Computed values

In the lab, unstrained AuTi (orthorhombic Pmma) shows an ordered moment of 0.15 μB (for Ti, neutron diffraction). Calculations on AuTi (space group Pm-3m, no. 221) (same cell size and shape as TiPd) with DFT (PBEsol) yield a near-Fermi-level density of states (DOS, window half-width ≈ 0.2 eV) of 1.495 states/eV per atom, an average Fermi velocity of 3.016 10⁵ m/s, a spin polarization near the Fermi level of 11.85 % and a maximum atom-resolved spin moment of 0.218 μB.